DFT results

[r²SCAN+rVV10] BP (space group P-6m2) (remark: without LO-TO splitting): highest Γ-point phonon frequency = 988 cm-1 [experiment: BP (zinc blende, F-43m): highest zone-centre phonon 794 cm⁻¹ (300 K, Raman scattering)]
[DFT-PBEsol] GaSe, sheet, +0.5% uniaxial strain along a shortest lattice vector (remark: without LO-TO splitting): highest Γ-point phonon frequency = 312 cm-1
[PET-OMat-S+D3(BJ) (machine-learned potential)] rubidium hydroxide (space group Cmcm, no. 63), biaxially strained by -1% in the (001) plane (remark: without LO-TO splitting): highest Γ-point phonon frequency = 3729 cm-1
[DFT-PBE] niobium diselenide, atomically thin sheet, biaxially strained in plane by +1.2% (remark: without LO-TO splitting): highest Γ-point phonon frequency = 277 cm-1
[MACE-MPA-0 (machine-learned potential)] zinc-blende GaSb (space group F-43m), +4.5% biaxial strain in the (001) plane, other dimensions held (remark: without LO-TO splitting): highest Γ-point phonon frequency = 178 cm-1 [experiment: GaSb (F-43m): highest zone-centre phonon 226 cm⁻¹ (by Raman scattering, on a bulk sample)]
[PET-OMat-S (machine-learned potential)] VCuNaN2 (space group P-4m2, no. 115) (remark: without LO-TO splitting): highest Γ-point phonon frequency = 520 cm-1
[PBE+D3(BJ)] Al2Ga2Se3S (space group P3m1, no. 156), at a pressure of 1.5 GPa (remark: without LO-TO splitting): highest Γ-point phonon frequency = 477 cm-1
[PBE+D3(BJ)] ordered W0.5Mo0.5Se2 (space group Pmmn, no. 59), uniaxial strain ε = -1% along [010] (remark: without LO-TO splitting): highest Γ-point phonon frequency = 340 cm-1
[GFN1-xTB (tight binding)] 3R-MoSe2 (space group R3m), -2% biaxial strain in the (0001) plane (remark: doubtful: it relaxed to a cell whose proportions differ from the given one's by over 8%; without LO-TO splitting): highest Γ-point phonon frequency = 296 cm-1 [experiment: MoSe2 (2H, P63/mmc): highest zone-centre phonon 353 cm⁻¹ (few layers, film, 2 layers, 300 K, confocal Raman)]
[PET-OMat-S (machine-learned potential)] BiSbSeTe2, atomically thin sheet, biaxially strained in plane by +1% (remark: without LO-TO splitting): highest Γ-point phonon frequency = 169 cm-1
[r²SCAN+D3(BJ)] hexabromodisilane (space group C2/m, no. 12) (remark: without LO-TO splitting): highest Γ-point phonon frequency = 554 cm-1
[DFT-PBEsol] Li2PbSi (space group P63/mmc) (remark: without LO-TO splitting): highest Γ-point phonon frequency = 352 cm-1
[DFT-r2SCAN] Al2Ni (space group Immm, no. 71), biaxially strained by -1.6% in the (001) plane (remark: without LO-TO splitting): highest Γ-point phonon frequency = 447 cm-1
[DFT-r2SCAN] SnGeSSe3, atomically thin sheet (remark: without LO-TO splitting): highest Γ-point phonon frequency = 327 cm-1
[PET-MAD-S 1.6 (machine-learned potential)] Pb2SSe (space group R-3m), +1% biaxial strain in the (0001) plane (remark: without LO-TO splitting): highest Γ-point phonon frequency = 187 cm-1
[DFT (LDA)] ZnSnO2 (space group P4mm, no. 99) (remark: without LO-TO splitting): highest Γ-point phonon frequency = 548 cm-1
[DFT-r2SCAN] Ni2Hf (space group Fd-3m, no. 227), at the lattice parameters of HfZn2 (remark: without LO-TO splitting): highest Γ-point phonon frequency = 235 cm-1
[rigid-ion Morse (force field)] cuprite (copper(I) oxide), biaxially strained by -0.75% in the (001) plane (remark: without LO-TO splitting): highest Γ-point phonon frequency = 713 cm-1 [experiment: unstrained Cu2O (cuprite, Pn-3m): highest zone-centre phonon 605 cm⁻¹ (single crystal, infrared reflectance with Kramers-Kronig transformation)]
[MACE-MPA-0 (machine-learned potential)] NbLaSe4 (space group P-4m2, no. 115) (remark: doubtful; without LO-TO splitting): highest Γ-point phonon frequency = 185 cm-1
[DFT-PBE] VSSe, atomically thin sheet, biaxially strained in plane by +1% (remark: without LO-TO splitting): highest Γ-point phonon frequency = 397 cm-1
[DFT-PBE] TiSnS4, sheet, +1.5% biaxial strain in its plane (remark: without LO-TO splitting): highest Γ-point phonon frequency = 341 cm-1
[MACE-MPA-0 (machine-learned potential)] K4SbVO6 (space group P3, no. 143) (remark: without LO-TO splitting): highest Γ-point phonon frequency = 805 cm-1
[MACE-MPA-0 (machine-learned potential)] TaAlYKO6 (space group P4mm, no. 99) (remark: without LO-TO splitting): highest Γ-point phonon frequency = 779 cm-1
[DFT-r2SCAN] marcasite-type osmium diphosphide, uniaxial strain ε = -0.8% along [010] (remark: without LO-TO splitting): highest Γ-point phonon frequency = 544 cm-1